Q: What does GW (G0W0@PBE) give for CaBiS2Br (space group C2/m) (under biaxial strain of +3% in the (010) plane)?
A: The theoretical minimum direct band gap is 3.296 eV.

Task: estimate the PBEsol result for Zn2As2O7 (space group C2/c) (remark: doubtful: two programs disagree under PBEsol).
Answer: theoretical minimum direct band gap 1.999 eV

Task: estimate the HSE06 result for CaInAlS4 (space group Cmcm).
Answer: theoretical minimum direct band gap 2.550 eV

Q: What does r2SCAN give for HfTiSn2C4 (space group P3m1)?
A: The theoretical minimum direct band gap is 1.529 eV.

Task: estimate the LC-ωPBE result for ZnGa2Se4 (space group I-42m) (at the lattice parameters of ZnIn2Se4).
Answer: theoretical minimum direct band gap 5.963 eV
In the lab, unstrained ZnGa2Se4 (defective stannite, I-42m) shows a band gap of 2.32 eV (single crystal, 298 K, optical absorption).

Task: estimate the r2SCAN+SOC result for Pb6S5Se (space group C2/m).
Answer: theoretical minimum direct band gap 0.159 eV

Q: What does LDA (VWN) give for HfTi3Si2C6 (space group P3m1)?
A: The theoretical minimum direct band gap is 0.857 eV.

Q: What does HSE12 give for In2Al5As4P3 (space group R3m)?
A: The theoretical minimum direct band gap is 2.200 eV.

Task: estimate the HSE06 result for NaScOsH6 (space group F-43m).
Answer: theoretical minimum direct band gap 4.095 eV, hole effective mass m_h* harmonically averaged over directions 4.463 m0, Voigt–Reuss–Hill shear modulus 53.67 GPa, Young's modulus E in the Hill approximation 132.1 GPa, elastic stiffness constant C11 159.8 GPa and elastic stiffness constant C12 42.45 GPa

Q: What does HSE06 give for ordered Mg0.8Zn0.2S (space group R3m)?
A: The theoretical minimum direct band gap is 3.886 eV.

Task: estimate the HSE06 result for BaSrSbI (space group R3m).
Answer: theoretical minimum direct band gap 1.907 eV and hole effective mass m_h* harmonically averaged over directions 0.631 m0

Q: What does PBE0 give for SnHg2ZnTe4 (space group R3m)?
A: The theoretical minimum direct band gap is 1.567 eV.

Task: estimate the HSE06 result for ordered Ba0.5Sr0.5SO4 (space group R-3) (at p = 5 GPa).
Answer: theoretical minimum direct band gap 8.287 eV

Q: What does r2SCAN give for Rb3YBr6 (space group R-3)?
A: The theoretical minimum direct band gap is 5.064 eV.

Task: estimate the PBEsol result for Fr2PdH6 (space group Fm-3m) (at p = 4 GPa).
Answer: theoretical minimum direct band gap 2.986 eV

Q: What does HSEsol give for ordered Mg0.4Cd0.6S0.8Se0.2 (space group Imm2)?
A: The theoretical minimum direct band gap is 2.491 eV.

Task: estimate the r2SCAN result for Hf2TiS3Se3 (space group R3).
Answer: theoretical minimum direct band gap 0.972 eV

Q: What does HSE06 give for AlPbO3 (space group P-31m) (uniaxially strained by -1% along [11-20])?
A: The theoretical minimum direct band gap is 1.480 eV, the energy relative to the unstrained structure is 0.839 meV per atom and the uniaxial stress (tension positive) is -1.824 GPa.

Task: estimate the optPBE-vdW result for Sr3Ga2O6 (space group I4/mmm).
Answer: theoretical minimum direct band gap 1.809 eV

Task: estimate the M11 result for ordered Ge0.5Si0.5C (space group P-6m2) (uniaxially strained by +0.5% along [11-20]).
Answer: theoretical minimum direct band gap 6.697 eV

Task: estimate the DD-RSH-CAM result for ordered Ba0.5Sr0.5Te (space group R3m).
Answer: theoretical minimum direct band gap 3.370 eV

Task: estimate the HSE06 result for ordered SnS0.4Se0.4Te0.2 (space group R3m) ((10-10)-plane biaxial strain: +2.4%, cell clamped out of plane) (remark: doubtful: the cells may differ in a second way, such as a distortion that only some of them made, so their differences needn't come from the stated change).
Answer: theoretical minimum direct band gap 0.488 eV and energy relative to the unstrained structure 7.314 meV per atom

Q: What does ωB97X give for Cs2La2ZnCdSe6 (space group Amm2)?
A: The theoretical minimum direct band gap is 7.613 eV.

Q: What does PBEsol give for ordered Ga0.5Al1.5BP3 (space group P3m1)?
A: The theoretical minimum direct band gap is 0.767 eV.

Task: estimate the LDA result for Sr2BiNbO6 (space group R-3) (on the lattice of Ba2BiNbO6).
Answer: theoretical minimum direct band gap 2.114 eV

Task: estimate the HSE12 result for SrSnSe2 (space group R-3m).
Answer: theoretical minimum direct band gap 1.816 eV

Task: estimate the PBEsol result for GeSi5 (space group Imm2) (-2.25% uniaxial strain along [010]).
Answer: theoretical minimum direct band gap 0.855 eV

Q: What does PBEsol give for RbSi (space group P-62m)?
A: The theoretical minimum direct band gap is 1.066 eV.

Q: What does ωB97X give for RbCdIrBr4Cl2 (space group C2)?
A: The theoretical minimum direct band gap is 8.384 eV.

Q: What does HISS give for ordered In0.25Ga0.75P0.75Sb0.25 (space group P3m1)?
A: The theoretical minimum direct band gap is 0.555 eV.

Task: estimate the HSE06 result for CsVOBrCl3 (space group P1) (+2% biaxial strain in the (100) plane).
Answer: theoretical minimum direct band gap 2.245 eV

Q: What does HSE06 give for ordered Cd0.875Hg0.125Se (space group P3m1) (at the lattice parameters of Cd7HgS8)?
A: The theoretical minimum direct band gap is 1.391 eV.